Relaxed structures from a DFT study of interstitial Cl in BAs (F-43m)

They can include metastable forms, forms that only their symmetry keeps from distorting, and reference structures, such as a clean host or a free molecule. Many lattices were held, and may come from another functional.

A supercell with the defect (32 As, 32 B and 1 Cl atoms, charge +1), relaxed in r2SCAN:
65
Lattice="0 9.573 0 -9.573 0 0 0 0 9.573" pbc="T T T"
B -2.344 2.396 0.015
B -4.765 4.824 0.027
B -2.388 7.176 0
B -4.632 0.029 0.09
B -7.097 2.589 0.185
As -8.359 1.208 1.218
As -1.169 3.595 1.207
As -8.369 5.981 1.197
As -3.578 6.009 1.21
As -5.991 8.414 1.155
As -1.201 8.367 1.208
As -3.491 1.216 1.287
As -5.936 3.72 1.339
B -7.173 0.003 2.39
B -9.565 2.387 2.4
B -4.751 2.414 2.441
B -2.386 4.788 2.395
B -4.807 7.203 2.374
B -0.001 7.163 2.381
B -2.371 9.559 2.428
B -7.185 4.844 2.456
As -5.972 1.194 3.587
As -1.211 1.189 3.571
As -8.37 3.583 3.593
As -3.565 3.603 3.623
As -5.987 6.008 3.602
As -1.195 5.972 3.588
As -8.381 8.358 3.559
As -3.608 8.377 3.587
B -0.073 9.53 4.696
B -4.799 0.004 4.794
B -7.178 2.362 4.776
B -2.374 2.383 4.794
B -4.795 4.792 4.792
B -0.004 4.755 4.776
B -7.195 7.155 4.765
B -2.427 7.158 4.764
As -8.482 1.138 5.83
As -5.982 8.313 5.941
As -1.24 8.343 5.943
As -3.571 1.187 5.979
As -5.992 3.584 5.982
As -1.175 3.567 5.996
As -8.39 5.939 5.958
As -3.598 5.976 5.991
B -7.532 9.212 6.843
B -4.676 2.487 7.129
B -0.142 7.027 7.104
B -9.537 2.348 7.177
B -7.173 4.783 7.178
B -2.382 4.778 7.167
B -4.789 7.18 7.198
B -2.382 9.562 7.17
Cl -7.197 0.604 8.273
As -8.592 8.125 8.308
As -1.182 1.178 8.372
As -8.329 3.584 8.389
As -3.518 3.649 8.4
As -1.24 5.921 8.381
As -5.977 5.976 8.376
As -3.569 8.385 8.376
As -5.456 1.649 8.745
B -7.197 7.167 9.53
B -9.555 4.772 9.569
B -0.018 9.534 9.562

A supercell with the defect (108 As, 108 B and 1 Cl atoms, charge +1), relaxed in r2SCAN:
217
Lattice="0 14.3596 0 -14.3596 0 0 0 0 14.3596" pbc="T T T"
B -4.779 0.001 0.003
B -7.126 2.421 0.026
B -14.344 4.782 0.005
B -9.541 4.844 0.033
B -4.765 4.797 0.003
B -11.964 7.186 0.005
B -7.164 7.2 0.005
B -4.786 9.572 -0.001
B -7.175 11.971 0.001
B -9.412 0.034 0.109
B -11.883 2.598 0.193
As -13.145 1.213 1.218
As -3.581 1.197 1.198
As -5.947 3.613 1.218
As -1.188 3.588 1.195
As -13.157 5.994 1.209
As -8.349 6.023 1.22
As -3.578 5.988 1.202
As -10.767 8.384 1.2
As -5.978 8.389 1.203
As -1.199 8.371 1.199
As -13.171 10.768 1.189
As -8.38 10.779 1.191
As -3.596 10.765 1.199
As -10.778 13.203 1.163
As -5.972 13.165 1.204
As -1.209 13.151 1.199
As -8.261 1.231 1.31
As -10.719 3.739 1.35
B -11.957 0.015 2.399
B -2.394 -0.001 2.395
B -14.354 2.403 2.401
B -4.765 2.398 2.405
B -7.162 4.803 2.408
B -2.383 4.788 2.393
B -9.567 7.204 2.41
B -4.78 7.186 2.395
B -0.001 7.183 2.395
B -11.968 9.578 2.389
B -7.18 9.586 2.394
B -2.394 9.572 2.39
B -9.581 11.986 2.369
B -4.785 11.964 2.395
B 0 11.966 2.389
B -9.536 2.429 2.453
B -11.965 4.871 2.479
B -7.117 14.357 2.455
As -10.759 1.208 3.602
As -5.949 1.206 3.622
As -1.194 1.197 3.589
As -13.158 3.603 3.606
As -8.346 3.616 3.632
As -3.576 3.595 3.596
As -10.759 6.034 3.641
As -5.972 5.995 3.601
As -1.193 5.983 3.591
As -13.164 8.38 3.589
As -8.371 8.394 3.599
As -3.588 8.378 3.592
As -10.772 10.781 3.579
As -5.985 10.774 3.591
As -1.199 10.766 3.584
As -13.161 13.164 3.583
As -8.377 13.168 3.59
As -3.591 13.162 3.59
B -9.568 0.004 4.791
B -11.962 2.4 4.793
B -7.159 2.401 4.809
B -2.389 2.393 4.787
B -9.564 4.806 4.811
B -4.778 4.79 4.792
B -0.001 4.789 4.792
B -11.967 7.205 4.81
B -7.177 7.189 4.792
B -2.393 7.177 4.784
B -9.575 9.587 4.785
B -4.79 9.573 4.784
B -0.005 9.567 4.777
B -11.968 11.966 4.779
B -7.187 11.967 4.785
B -2.398 11.96 4.776
B -4.779 14.358 4.795
B 0 14.357 4.78
As -13.165 1.195 5.978
As -8.371 1.199 5.988
As -3.598 1.196 5.973
As -10.765 3.594 5.99
As -5.971 3.597 5.998
As -1.196 3.591 5.983
As -13.163 5.983 5.985
As -8.369 5.995 5.999
As -3.586 5.984 5.987
As -10.77 8.386 5.988
As -5.983 8.38 5.987
As -1.199 8.369 5.978
As -13.168 10.758 5.967
As -8.38 10.775 5.984
As -3.596 10.766 5.977
As -10.771 13.161 5.977
As -5.992 13.163 5.98
As -1.207 13.156 5.966
B -0.016 11.944 7.15
B -2.427 14.348 7.143
B -7.182 0.002 7.182
B -9.569 2.393 7.18
B -4.78 2.394 7.183
B -0.006 2.386 7.173
B -11.965 4.785 7.182
B -7.175 4.791 7.189
B -2.392 4.782 7.18
B -9.573 7.187 7.186
B -4.788 7.178 7.179
B -0.005 7.168 7.174
B -11.975 9.561 7.166
B -7.187 9.575 7.178
B -2.403 9.562 7.168
B -9.581 11.966 7.179
B -4.804 11.959 7.168
B -11.973 14.351 7.168
As -1.255 1.185 8.317
As -13.188 13.135 8.332
As -10.772 1.189 8.364
As -5.98 1.197 8.374
As -13.164 3.583 8.375
As -8.375 3.589 8.379
As -3.586 3.59 8.38
As -10.77 5.981 8.378
As -5.981 5.985 8.382
As -1.197 5.973 8.376
As -13.169 8.357 8.362
As -8.379 8.381 8.38
As -3.595 8.369 8.374
As -10.781 10.742 8.35
As -5.994 10.767 8.373
As -1.211 10.752 8.359
As -8.382 13.164 8.38
As -3.614 13.153 8.354
B -0.02 9.536 9.544
B -11.996 11.91 9.518
B -2.436 11.938 9.54
B -0.11 14.31 9.455
B -9.59 0.006 9.576
B -11.971 2.36 9.563
B -7.172 2.396 9.569
B -2.393 2.385 9.568
B -14.354 4.778 9.575
B -9.574 4.781 9.574
B -4.781 4.787 9.571
B -11.967 7.174 9.569
B -7.182 7.182 9.571
B -2.399 7.165 9.566
B -9.58 9.575 9.574
B -4.803 9.563 9.564
B -7.185 11.969 9.574
B -4.789 14.356 9.565
As -13.299 1.133 10.594
As -13.195 10.715 10.734
As -10.783 13.082 10.699
As -1.259 13.123 10.725
As -8.359 1.197 10.77
As -3.593 1.191 10.763
As -10.776 3.585 10.78
As -5.971 3.594 10.77
As -1.184 3.577 10.773
As -13.16 5.978 10.77
As -8.375 5.989 10.77
As -3.586 5.975 10.771
As -10.772 8.371 10.766
As -5.989 8.372 10.77
As -1.211 8.353 10.763
As -3.614 10.749 10.76
As -8.38 10.775 10.774
As -5.981 13.162 10.766
B -12.335 13.987 11.602
B -9.438 2.514 11.937
B -0.159 11.806 11.89
B -7.164 0.008 11.968
B -14.337 2.35 11.956
B -4.777 2.396 11.966
B -11.953 4.796 11.974
B -7.123 4.842 11.956
B -2.383 4.778 11.967
B -9.568 7.186 11.968
B -4.783 7.178 11.963
B 0 7.171 11.963
B -2.444 9.521 11.953
B -11.977 9.561 11.955
B -7.181 9.576 11.967
B -9.587 11.971 11.978
B -4.792 11.961 11.961
B -2.403 14.344 11.952
Cl -11.97 0.646 13.001
As -13.382 12.918 13.087
As -5.968 1.204 13.169
As -1.199 1.177 13.152
As -13.119 3.592 13.177
As -3.579 3.589 13.165
As -8.273 3.694 13.189
As -10.759 5.996 13.173
As -5.956 6.008 13.171
As -1.188 5.975 13.165
As -13.167 8.369 13.161
As -8.373 8.382 13.165
As -3.608 8.354 13.163
As -1.281 10.687 13.153
As -10.777 10.758 13.153
As -5.983 10.769 13.163
As -8.359 13.18 13.164
As -3.596 13.155 13.159
As -10.228 1.659 13.557
B -11.989 11.957 14.311
B -0.022 14.324 14.338
B -2.382 2.388 14.356
B -2.389 7.175 14.358
B -9.573 9.577 14.358
B -0.013 9.561 14.351
B -2.408 11.951 14.353

A supercell with the defect (32 As, 32 B and 1 Cl atoms, charge +1), relaxed in HSE06 with r2SCAN's correction to the forces for the k-mesh:
65
Lattice="0 9.5368 0 -9.5368 0 0 0 0 9.5368" pbc="T T T"
B -2.338 2.392 0.01
B -4.748 4.81 0.023
B -4.619 0.031 0.085
B -7.072 2.584 0.181
As -5.972 8.386 1.149
As -8.329 1.207 1.212
As -1.168 3.586 1.2
As -8.341 5.963 1.19
As -3.567 5.991 1.204
As -1.197 8.34 1.201
As -3.483 1.214 1.279
As -5.915 3.711 1.334
B -7.146 0.009 2.378
B -9.53 2.384 2.386
B -4.735 2.41 2.427
B -7.16 4.832 2.444
B -2.378 4.776 2.382
B -0.001 7.142 2.368
B -4.79 7.182 2.361
B -2.363 9.527 2.414
As -8.351 8.331 3.545
As -5.952 1.193 3.573
As -1.21 1.19 3.554
As -8.342 3.574 3.578
As -3.554 3.593 3.607
As -5.967 5.991 3.587
As -1.193 5.954 3.573
As -3.598 8.35 3.572
B -7.169 7.136 4.747
B -2.419 7.137 4.742
B -0.076 9.498 4.673
B -4.78 0.01 4.774
B -7.152 2.36 4.756
B -2.366 2.38 4.772
B -0.005 4.743 4.754
B -4.779 4.779 4.77
As -8.455 1.137 5.805
As -8.36 5.921 5.935
As -5.96 8.286 5.919
As -1.237 8.316 5.919
As -3.56 1.187 5.955
As -5.973 3.575 5.958
As -1.173 3.557 5.972
As -3.587 5.957 5.966
B -7.504 9.183 6.819
B -9.5 2.346 7.146
B -4.659 2.484 7.099
B -7.146 4.771 7.147
B -2.374 4.765 7.135
B -0.142 7.006 7.073
B -2.373 9.532 7.139
B -4.77 7.159 7.167
Cl -7.187 0.627 8.235
As -1.18 1.178 8.339
As -1.239 5.903 8.347
As -5.957 5.957 8.343
As -8.56 8.099 8.275
As -3.557 8.356 8.343
As -8.301 3.575 8.355
As -3.508 3.639 8.366
As -5.441 1.645 8.712
B -9.52 4.761 9.529
B -7.17 7.148 9.491
B -2.378 7.155 9.533
B -0.013 9.505 9.521

A supercell with the defect (32 As, 32 B and 1 Cl atoms, charge +1), relaxed in PBEsol with r2SCAN's correction to the forces for the k-mesh:
65
Lattice="0 9.5552 0 -9.5552 0 0 0 0 9.5552" pbc="T T T"
B -2.341 2.396 0.009
B -4.757 4.817 0.022
B -4.631 0.026 0.081
B -7.088 2.585 0.181
As -5.986 8.402 1.148
As -8.348 1.209 1.215
As -1.17 3.593 1.203
As -8.357 5.974 1.192
As -3.575 6.002 1.206
As -1.2 8.355 1.205
As -3.49 1.218 1.281
As -5.926 3.719 1.339
B -7.16 0.009 2.383
B -9.549 2.39 2.392
B -4.744 2.415 2.432
B -2.383 4.785 2.386
B -4.802 7.196 2.364
B -0.001 7.155 2.374
B -2.369 9.544 2.419
B -7.175 4.844 2.451
As -5.963 1.195 3.578
As -1.213 1.194 3.561
As -8.357 3.581 3.585
As -3.56 3.601 3.615
As -5.978 6.006 3.596
As -1.195 5.965 3.58
As -8.366 8.347 3.553
As -3.607 8.365 3.577
B -2.424 7.15 4.75
B -0.077 9.515 4.681
B -4.789 0.01 4.782
B -7.165 2.365 4.764
B -2.37 2.386 4.782
B -4.788 4.789 4.778
B -0.005 4.753 4.763
B -7.182 7.154 4.76
As -8.47 1.142 5.813
As -8.375 5.933 5.946
As -5.967 8.307 5.936
As -1.24 8.332 5.929
As -3.565 1.188 5.965
As -5.985 3.582 5.968
As -1.173 3.564 5.985
As -3.593 5.968 5.977
B -7.519 9.202 6.834
B -4.667 2.488 7.106
B -2.378 4.774 7.147
B -0.145 7.018 7.083
B -9.516 2.35 7.161
B -7.16 4.78 7.161
B -4.777 7.171 7.182
B -2.377 9.55 7.153
Cl -7.22 0.638 8.259
As -8.579 8.11 8.296
As -1.181 1.179 8.354
As -8.316 3.58 8.371
As -3.513 3.646 8.382
As -1.241 5.913 8.366
As -5.967 5.967 8.359
As -3.562 8.37 8.358
As -5.438 1.655 8.736
B -9.537 4.769 9.546
B -7.183 7.161 9.509
B -0.013 9.522 9.542
B -2.382 7.168 9.552
